Computed values

With r2SCAN, we obtain for VPd6Ag (No. 123) a V 3d orbital occupancy per atom of 3.6, an EF-referenced center of mass of the occupied V 3d partial DOS of -2.08 eV, a Pd 4d orbital occupancy per atom of 9.3, an EF-referenced center of mass of the occupied Pd 4d partial DOS of -2.70 eV, an Ag 4d orbital occupancy per atom of 9.8 and an EF-referenced center of mass of the occupied Ag 4d partial DOS of -4.24 eV.
Calculations on CaCuSi2 (No. 11) with r2SCAN yield an average Bader charge of Ca of 1.38 e, an average Bader charge of Cu of -0.42 e and an average Bader charge of Si of -0.48 e.
Calculations on Sc2Te3 (No. 167) with r2SCAN+rVV10 shifted to the HSE06 gap yield a long-wavelength index of refraction of 3.32, an ε∞ of 11.1, an index of refraction at 589 nm of 4.03, a Δn (long-wavelength limit) of 0.124, a birefringence at 589 nm of 0.416 and a threshold energy for direct absorption of 1 per micrometer of 1.19 eV.
With r2SCAN, we obtain for LiCaPO4 (No. 159) a mean atomic volume of 11.6 A^3/atom. As measured, LiCaPO4 (P31c) has a volume of 11.63 Å³/atom (diffraction).
Calculations on Ca3Zn4Ga2 (No. 12) with r2SCAN yield a N(EF) of 0.40 per eV per atom.
Calculations on Zr2Ni2In (No. 127) with r2SCAN yield an electric field gradient (EFG) Vzz at zirconium nuclei of 5.97 ×10²¹ V/m², an EFG asymmetry parameter η at the Zr site of 0.59, a magnitude of e²qQ/h at the Zr site of 25.4 MHz, a highest Zr NQR frequency of 7.19 MHz, an electric field gradient (EFG) Vzz at nickel nuclei of 4.99 ×10²¹ V/m² and an EFG asymmetry parameter η at the Ni site of 0.65.
With r2SCAN+rVV10 shifted to the HSE06 gap, we obtain for Nd3S2Br5 (No. 62) a RI at 589 nm (along a) of 2.33, a real part of the refractive index for E ∥ b at 589 nm of 2.31 and a refractive index at 589 nm for light polarized along c of 2.26.
Calculations on BiTaW2O10 (No. 38) with r2SCAN yield a W 5d orbital occupancy per atom of 3.0, a band center ε_5d − E_VBM of occupied W states of -5.77 eV, an O 2p orbital occupancy per atom of 4.8 and a band center ε_2p − E_VBM of occupied O states of -3.75 eV.
Calculations on EuCd2Sb2 (No. 164) with r2SCAN+rVV10 yield an ε2^inter(0.5 eV) of 5.5, an ε2^inter(0.75 eV) of 6.7, an ε2^inter(1 eV) of 6.7, an ε2^inter(1.25 eV) of 6.4, an ε2^inter(1.5 eV) of 5.0 and an ε2^inter(2 eV) of 7.2.
With r2SCAN+rVV10 shifted to the HSE06 gap, we obtain for C2H8Cl3CuN (No. 2) a threshold energy for direct absorption of 1 per micrometer of 3.03 eV, a computed absorption edge offset above Eg of 0.24 eV, a threshold energy for direct absorption of 10 per micrometer of 3.47 eV, a linear absorption coefficient (direct transitions, 589 nm) of 0.00 per μm and an ideal solar cell efficiency for a 0.5 μm thick absorber with direct absorption only of 3.6 %.
With r2SCAN, we obtain for BaZnSn4 (Cmcm) a reflectance dip wavelength of 450 nm and a reflectance at the local minimum of the reflection spectrum of 57 %.
With r2SCAN, we obtain for Sc3NbAl8 (No. 160) an average Bader charge of Sc of 1.37 e, an average Bader charge of Nb of 0.15 e and an average Bader charge of Al of -0.53 e.
Calculations on Cs2PaCl6 (No. 225) with HSE06 yield a computed energy gap of 3.41 eV.
With r2SCAN+rVV10, we obtain for CH3CoNa3O7P2 (No. 11) an average atomic basin volume of sodium from Bader analysis of 8.8 Å^3, an average atomic basin volume of cobalt from Bader analysis of 9.5 Å^3, an average atomic basin volume of hydrogen from Bader analysis of 5.3 Å^3, an average atomic basin volume of carbon from Bader analysis of 12.4 Å^3, an average atomic basin volume of phosphorus from Bader analysis of 3.4 Å^3 and an average atomic basin volume of oxygen from Bader analysis of 17.1 Å^3.
With r2SCAN, we obtain for MoZn7 (No. 225) a C11 of 157 GPa, a C12 of 98.8 GPa and a C44 of 75.6 GPa.
Calculations on Fe5Cu (No. 65) with r2SCAN yield an unscreened plasma frequency of 5.78 eV, a root mean square (RMS) electron velocity on the Fermi surface of 4.21 ×10⁵ m/s, a resistivity–mean free path product (ρλ) of 9.07 ×10⁻¹⁶ Ω m², a lowest Drude plasma frequency of 5.73 eV, a largest principal plasma frequency of 5.85 eV and a ρ0λ along the best axis of 7.02 ×10⁻¹⁶ Ω m².
Calculations on Ca4Pd3Au (Pmm2) with r2SCAN yield a heat of formation of -0.73 eV atom⁻¹.
With r2SCAN+U, we obtain for WP4O12 (No. 15) a hole effective mass at 2 degrees from the crystallographic a direction of 14 mₑ and a m*h,b of 27 mₑ.
Calculations on Y2AgAu (No. 123) with r2SCAN yield a reflectance dip wavelength of 440 nm and a reflectance at the local minimum of the reflection spectrum of 25 %.
With r2SCAN, we obtain for Ta2VMo6 (No. 12) a DOS(EF) (with SOC) of 0.47 per eV per atom.
Calculations on Sc3Co2Sn4 (C2/m) with r2SCAN yield a Sn 5p orbital occupancy per atom of 3.1 and an EF-referenced center of mass of the occupied Sn 5p partial DOS of -3.03 eV.
Calculations on Mg6AuGa5 (Cmmm) with r2SCAN yield a N_5d(EF) of Au in states/(eV·Au atom) of 0.056, a N_4s(EF) of Ga in states/(eV·Ga atom) of 0.11 and a N_4p(EF) of Ga in states/(eV·Ga atom) of 0.42.
With HSE06, we obtain for Rb2U2ZrS6 (No. 12) a computed direct gap Eg^dir of 0.38 eV.
With r2SCAN+U+rVV10 shifted to the HSE06 gap, we obtain for Cs2LiCrI6 (No. 164) a computed absorption edge offset above Eg of 0.32 eV, a threshold energy for direct absorption of 10 per micrometer of 2.41 eV, a linear absorption coefficient (direct transitions, 589 nm) of 0.034 per μm and an ideal solar cell efficiency for a 0.5 μm thick absorber with direct absorption only of 14.9 %.